Tb(SO4)F·H2O (P21/c): calculated and measured properties

### Volume
| source | value | notes |
|---|---|---|
| r2SCAN | 10.52 Å³/atom | calculated |
| lab | 10.67 Å³/atom | 293 K, diffraction |